Ir3NiSi2 (P-4m2) by r²SCAN+rVV10 => density of states N(E) averaged over approximately EF ± 0.4 eV 0.562 states/eV per atom
(100) YFe2BSi surface (I4mm), 7.4 Å thick film by HISS => calculated Eg 0.00 eV
(001) GaAlP2 surface (P21/m), 19.3 Å thick film by r²SCAN+D4 => ionisation energy 4.95 eV
gamma-TaNO, iridium incorporated on the tantalum sublattice (next to 3 N and 3 O), 1 of 12 replaced by HSE06 => calculated maximum gap around the Fermi energy 1.674 eV, calculated energy gap between occupied and unoccupied states 1.674 eV, net magnetic moment of the simulation cell (spin only) 2 μB, largest atomic spin magnetic moment 0.767 μB; vs measured: undoped TaNO (C2/m): band gap 2.03 eV (powder, optical)
SiN2 (Pa-3), Cl substituting for Si, 1 in 16 by LC-ωPBE => calculated energy gap between occupied and unoccupied states 5.981 eV, net magnetic moment of the simulation cell (spin only) 1 μB, largest atomic spin magnetic moment 0.274 μB
GaAlS3 (R3c) by PBEsol => ΔEf -0.85 eV per atom
Ta2W2S3Se5 (P3m1) by r²SCAN+SOC => density of states N(E) averaged over approximately EF ± 0.4 eV 0.315 states/eV per atom
Sr2AsI (R-3m), (11-20) surface, 18.2 Å film by r2SCAN => surface energy γ 0.68 J m⁻²
barium nickelate (P63mc), ruthenium incorporated on the nickel sublattice, 1 of 6 replaced by DD-r²SCANH => calculated energy gap between occupied and unoccupied states 1.317 eV, net magnetic moment of the simulation cell (spin only) 2 μB, largest atomic spin magnetic moment 1.463 μB
Al3In9P2Sb10 (Cm) by r2SCAN => D_calc 5.192 g cm⁻³, mean nearest-neighbour (NN) spacing 2.653 angstrom, lattice parameter a 12.64 angstrom, b 8.991 angstrom, lattice constant c 13.48 angstrom, conventional unit-cell parameter β 90.01 deg
(100) Ti3Au4Al surface (I4/mmm), 8.8 Å thick film by r2SCAN => density of states N(E) averaged over approximately EF ± 0.2 eV 0.732 states/eV per atom, degree of spin polarisation around EF 24.27 %, largest atomic spin magnetic moment 1.138 μB
(100) BaZn2AsSb surface (P4/nmm), 4.8 Å thick film by PBEsol => surface energy γ 0.54 J m⁻²
(010) Pd3Au4 surface (Immm), 9.8 Å thick film by HSEsol (remark: doubtful: it includes the strain energy of another functional's geometry) => surface energy γ 1.59 J m⁻²
(100) SrZn2Ge2 surface (P4/nmm), 4.3 Å thick film by HSE06 => work function Φ 3.76 eV
LaAu2ZnGa (I-4m2), nickel incorporated on the gold sublattice, 1 of 10 replaced by HSE06 (remark: doubtful: it includes the strain energy of another functional's geometry) => substitution energy 0.53 eV
ZnSnSiO5 (Amm2), neutral tin vacancy, 48-atom supercell by r2SCAN => largest atomic spin magnetic moment 0.151 μB
AuSn4Sb (C2/c) by PET-OMAD-S (machine-learned potential) => ΔEf -0.03 eV per atom
(11-20) CaLa2P surface (R-3m), 6.0 Å thick film by HSE06 => calculated Eg 0.00 eV
gallium(III) telluride (Cm) by PBE0-1/3 (remark: doubtful) => calculated maximum gap around the Fermi energy 2.241 eV, calculated energy gap between occupied and unoccupied states 2.241 eV; vs measured: Ga2Te3 (sphalerite, F-43m): band gap 1.35 eV (298 K)
Sr3Ag8In3 (C2/m), neutral indium-on-silver antisite defect (6-fold site), 28-atom supercell by PBEsol => density of states N(E) averaged over approximately EF ± 0.4 eV 0.441 states/eV per atom
Al2Ge2O7 (C2/c), (001) surface, 4.6 Å film by HSE06@PBE => CBM depth below vacuum 2.75 eV
MgAl10O16 (R3m), F substituting for O (site 1 of 8), 1 in 16 by r2SCAN => calculated maximum gap around the Fermi energy 4.270 eV, calculated energy gap between occupied and unoccupied states 0.000 eV
In10Sn4Bi (I4/m) by r2SCAN => lattice parameter a 11.00 angstrom, lattice constant c 7.739 angstrom, D_calc 6.500 g cm⁻³, mean nearest-neighbour (NN) spacing 3.116 angstrom, shortest interatomic distance d_min 3.105 angstrom
NbTi2Si3C6 (P3m1), indium incorporated on the titanium sublattice (site 1 of 2), 1 of 6 replaced by BEEF-vdW => density of states N(E) averaged over approximately EF ± 0.4 eV 0.197 states/eV per atom
calcium stannate (P21/c), nitrogen incorporated on the oxygen sublattice (next to 1 Sn), 1 of 24 replaced by PBEsol => net magnetic moment of the simulation cell (spin only) 1 μB, largest atomic spin magnetic moment 0.667 μB
diniobium carbide (P-3m1), sodium incorporated on the niobium sublattice, 1 of 18 replaced by HSE06 => density of states N(E) averaged over approximately EF ± 0.4 eV 0.315 states/eV per atom
HfZn8 (I4/mmm) by r2SCAN => lattice parameter a 8.290 angstrom, lattice constant c 3.918 angstrom
GaAl4N2P3 (I-4m2), (100) surface, 5.4 Å film by HSE06 (remark: doubtful: so small a gap may close between the k-points) => calculated Eg 0.04 eV
K3Ta2PbO9 (P-3m1), rubidium incorporated on the potassium sublattice (site 1 of 2), 1 of 6 replaced by r²SCAN-L => density of states N(E) averaged over approximately EF ± 0.4 eV 0.479 states/eV per atom
V2Si2O7 (Fd-3m), fluorine incorporated on the oxygen sublattice (next to 4 V), 1 of 28 replaced by r2SCAN => net magnetic moment of the simulation cell (spin only) 17 μB, largest atomic spin magnetic moment 1.829 μB
(100) copper indium sulfide surface (Pnma), 12.8 Å thick film by HSE06 => surface energy γ 0.23 J m⁻²
BaAuNiSn2, (100) film, about 9 Å thick (on the ordered crystal's own axes), with In for the outermost Sn by HSE06 => work function Φ 3.50 eV